compound	space group	case	method	remark	result	measured
PtNi2RuAl2	P4mm	-	PET-OMat-S (machine-learned potential)	-	energy of formation -0.42 eV per atom	-
rhombohedral antimony triiodide	-	+1% (0001) biaxial strain	PBE+D3(BJ)	-	energy relative to the unstrained cell 0.755 meV/atom; mean in-plane stress, positive in tension 0.292 GPa	-
D022 TiAl3	I4/mmm	at 1.5 GPa	PBEsol	-	lattice constant a 3.799 Å; lattice constant c 8.517 Å; density 3.479 g/cm³; mean distance to the nearest neighbour 2.687 Å; shortest distance from Ti to its first shell of neighbours 2.687 Å; longest distance from Ti to its first shell of neighbours 2.854 Å	TiAl3 (DO22, I4/mmm) at ambient pressure: a = 3.854, c = 8.584 Å (powder diffraction); TiAl3 (I4/mmm) at ambient pressure: density 3.4 g/cm³
AsSbSeTe2	-	sheet	WC	doubtful	ionization potential 4.93 eV	-
ordered Cd0.5Zn0.5Se	P3m1	-	rev-vdW-DF2	-	volume 26.6 Å³ per atom	-
Sn2GeSi	Pmm2	-0.75% biaxial strain in the (001) plane	PBEsol	-	longest distance from Si to its first shell of neighbours 2.591 Å; strain normal to the (001) plane 0.671 %	-
HfWO5	Pmn21	-	PBE	-	hole mass (harmonic mean over directions) 2.857 m_e	-
NiPtCo	P3m1	-	WC	-	net moment 0.89 μB per atom	-
ordered Ge0.5Si0.5O2	F-43m	-	SCAN	doubtful	hole mass (harmonic mean over directions) 1.679 m_e	-
Mg3PAs	Pmm2	-1.5% (010) biaxial strain	PBEsol	without LO-TO splitting	top optical phonon 374 cm⁻¹	-
ordered Mg0.5Zn0.5In2O4	F-43m	-1% (001) biaxial strain	PBE	-	calculated smallest direct gap 1.500 eV	-
Ta2N2PBr	Pc	-	rev-vdW-DF2	-	volume 19.0 Å³ per atom	-
NiReAs	F-43m	with the lattice vectors of ReNiSb	PBEsol	-	density of states within about 0.2 eV of the Fermi level 1.709 states/eV per atom; mean Fermi velocity 1.891 10⁵ m/s; spin polarisation near the Fermi level -19.19 %; largest spin moment on one atom 1.297 μB	-
ordered Sn0.5Ge0.5	Pmma	-	r²SCAN	-	density of states within about 0.4 eV of the Fermi level 0.088 states/eV per atom	-
ordered InP0.375As0.625	Pm	-1% (001) biaxial strain	PBEsol+D3	doubtful: the gap is so narrow that the bands may be crossed or inverted	calculated smallest direct gap 0.020 eV	-
HfBaSi3O9	P-6c2	+0.8% (0001) biaxial strain	r²SCAN	-	volume 14.3 Å³ per atom	unstrained HfBaSi3O9 (P-6c2): volume 14.20 Å³/atom (diffraction)
ScAuH4	Cmmm	-	MS2	-	density of states within about 0.2 eV of the Fermi level 0.109 states/eV per atom	-
cubic barium titanate	-	+1% strain along [110], no Poisson relaxation	GLLB-SC	-	mean electron mass 0.78 electron masses	unstrained BaTiO3 (phase not stated): electron mass 10 m_e (smallest effective mass, slightly oxygen-deficient)
CuAu-type copper indium sulfide	-	+2% strain along [100], no Poisson relaxation	PBEsol	without LO-TO splitting	top optical phonon 294 cm⁻¹	unstrained CuInS2 (I-42d): highest zone-centre phonon 328 cm⁻¹ (infrared spectroscopy)
TiMoHfN3	Imm2	-	SevenNet-0 (machine-learned potential)	without LO-TO splitting	top optical phonon 473 cm⁻¹	-
ordered Ta0.5Nb0.5MoAl6	Pmmm	uniaxial [100] strain of -3.6%	vdW-DF	-	density of states within about 0.4 eV of the Fermi level 0.331 states/eV per atom	-
AlGaO3	R3c	-	GW (G₀W₀@PBE)	-	calculated band gap 5.73 eV	AlGaO3 (alloy, R-3c): band gap 6.45 eV (film, XPS energy-loss onset)
lead zirconate	P4mm	-	r²SCAN	-	hole mass (harmonic mean over directions) 0.604 m_e	-
galena (lead sulfide)	-	uniaxial [110] strain of +3%	PBE	-	energy relative to the unstrained cell 4.542 meV/atom; uniaxial stress, positive in tension 1.824 GPa	-
Ge3SeTe2	C2/m	-	LDA	-	calculated band gap 0.27 eV	-
monoclinic zirconia	P21/c	uniaxial [100] strain of +1.2%	rigid-ion Morse (force field)	-	volume 11.9 Å³ per atom	unstrained ZrO2 (P21/c): volume 11.88 Å³/atom (diffraction)
ordered Sc0.6Ga0.4N	I4/mmm	-	optB86b-vdW	-	volume 10.7 Å³ per atom	-
FeSrO2	P4/mmm	treated as non-magnetic	PBE	-	density of states within about 0.4 eV of the Fermi level 1.074 states/eV per atom; energy relative to the ferromagnetic start 758.6 meV per Fe atom	-
Cs2SiP2	Ibam	uniaxial [010] strain of -1%	PBE	-	calculated smallest direct gap 1.641 eV	-
B2 RuTa	Pm-3m	-	PBE+rVV10L	-	volume 15.8 Å³ per atom	volume 16.19 Å³/atom (diffraction)
GeSnC	P3m1	-	PBEsol	-	volume 18.1 Å³ per atom	-
Ca2OS	P-4m2	-	rev-vdW-DF2	without LO-TO splitting	top optical phonon 340 cm⁻¹	-